Simulation summary

tetragonal YAu$_{4}$Mg$_{2}$ (I4/mmm, No. 139) / r2SCAN meta-GGA / reflectance R at λ = 589 nm: 56.27 % / refractive index at 589 nm: 2.894 / k at 589 nm: 3.362 / refractive index at 193 nm: 1.125 / k at 193 nm: 1.730
hexagonal CdS (P6$_{3}$mc, No. 186) / DFT (PBEsol) / average volume per atom: 24.8 Å3/atom; vs expt.: CdS (F-43m): volume = 24.81 Å³/atom (diffraction)
orthorhombic RuCuAl (Imma, No. 74), +1% uniaxial strain along [001] / r2SCAN meta-GGA / N(E) within ~0.2 eV of E$_{F}$: 0.534 states/eV per atom / near-E$_{F}$ spin polarization: -27.92 % / largest local magnetic moment (spin contribution): 0.999 Bohr magnetons / E$_{strained}$ − E$_{unstrained}$: 1.031 meV/atom / σ$_{uniaxial}$ (tensile > 0): 2.571 GPa
Sr3MgO4 (Pm-3m) / r2SCAN meta-GGA / Poisson's ratio from the Hill-averaged bulk and shear moduli: 0.233 / longitudinal wave velocity of the polycrystalline aggregate: 6.432 km s⁻¹ / S-wave velocity of the polycrystalline material: 3.796 km s⁻¹ / Debye temperature from elastic constants: 499.5 K
orthorhombic SrPd$_{5}$Ga$_{2}$ (Immm, No. 71), +1.2% biaxial strain in the (100) plane / r2SCAN meta-GGA / calculated electronic band gap: 0.00 eV
ZrNi2P2 (I4/mmm) / LAK / reflectance R at λ = 589 nm: 52.29 % / refractive index at 589 nm: 3.028 / k at 589 nm: 3.027 / refractive index at 193 nm: 2.028 / k at 193 nm: 2.192
orthorhombic PuGa (Cmmm, No. 65) / DFT-LDA / formation energy: -0.44 eV/atom
YScGaN3 (Imm2), at 5 GPa / LAK / orientationally averaged effective hole mass (harmonic average): 0.513 mₑ
tetragonal LaY$_{3}$Ag$_{2}$ (P4/mmm, No. 123) / DFT (PBEsol) / N(E) within ~0.2 eV of E$_{F}$: 1.149 states/eV per atom
monoclinic Pt$_{3}$S$_{3}$TeSe$_{2}$ (Cm, No. 8), +1.6% biaxial strain in the (001) plane / r²SCAN-L / N(E) within ~0.2 eV of E$_{F}$: 0.120 states/eV per atom
tetragonal In$_{3}$PSb$_{2}$ (P4/mmm, No. 123) / r2SCAN meta-GGA / a-axis lattice constant: 3.500 Å / lattice parameter c: 12.14 Å / density ρ: 6.911 g/cm^3 / ⟨d$_{NN}$⟩: 3.113 Å
CuAg5 (Cmmm) / EAM (force field) / Voigt–Reuss–Hill shear modulus: 35.41 GPa / polycrystalline Young's modulus (Hill): 96.31 GPa / Poisson's ratio from the Hill-averaged bulk and shear moduli: 0.360 / longitudinal wave velocity of the polycrystalline aggregate: 3.985 km s⁻¹ / S-wave velocity of the polycrystalline material: 1.864 km s⁻¹ / Debye temperature from elastic constants: 246.1 K
monoclinic Sr$_{6}$TeS$_{4}$Se (C2/m, No. 12), at 2 GPa / r2SCAN meta-GGA / average volume per atom: 28.7 Å3/atom
orthorhombic PtPd$_{2}$Al (Fmmm, No. 69), -1% uniaxial strain along [100] / EAM (force field) (remark: doubtful) / E$_{strained}$ − E$_{unstrained}$: 0.502 meV/atom / σ$_{uniaxial}$ (tensile > 0): -1.044 GPa
triclinic C$_{20}$H$_{13}$Br$_{2}$Sb (P-1, No. 2) / HSE06+D3 / density ρ: 1.994 g/cm^3 / ⟨d$_{NN}$⟩: 1.214 Å / a-axis lattice constant: 9.725 Å / length of lattice vector b: 10.42 Å / lattice parameter c: 10.16 Å / average of the 3 shortest interatomic distances from the Sb site: 2.150 Å
rhombohedral VHfTaS$_{6}$ (R3, No. 146), on the lattice of VHfTaSe6 / rev-vdW-DF2 / ⟨d$_{NN}$⟩: 2.474 Å / average of the 3 shortest interatomic distances from the S site: 2.497 Å
tetragonal Mn$_{4}$Ni$_{5}$ (I4/mmm, No. 139) / DFT (PBEsol) (remark: not the ground state; doubtful) / N(E) within ~0.2 eV of E$_{F}$: 1.122 states/eV per atom
tetragonal ZrAgGe$_{2}$ (P4/nmm, No. 129), on the lattice of ZrCuGe2 / DFT-LDA / calculated electronic band gap: 0.00 eV
Ni3Cu (Pmmn) / r2SCAN meta-GGA / average volume per atom: 10.7 Å3/atom
tetragonal MgRh$_{4}$CoGa$_{2}$ (P4/mmm, No. 123), +3.6% shear strain between [001] and [110] / DFT-LDA / calculated electronic band gap: 0.00 eV
orthorhombic Hf$_{3}$ZrO$_{8}$ (Amm2, No. 38), +2% biaxial strain in the (001) plane / PET-MAD-S 1.6 (machine-learned potential) / E$_{strained}$ − E$_{unstrained}$: 16.14 meV/atom / average in-plane stress (tensile positive): 11.27 GPa
MoW2S8 (P-3m1) / HSEsol / calculated electronic band gap: 0.00 eV
orthorhombic Cs$_{2}$CdS$_{2}$ (Ibam, No. 72) / HSE06 hybrid DFT / calculated minimum vertical band gap: 3.296 eV
rhombohedral Pb$_{4}$SnS$_{2}$Se$_{3}$ (R3m, No. 160) / PET-OMat-S (machine-learned potential) / formation energy: -0.53 eV/atom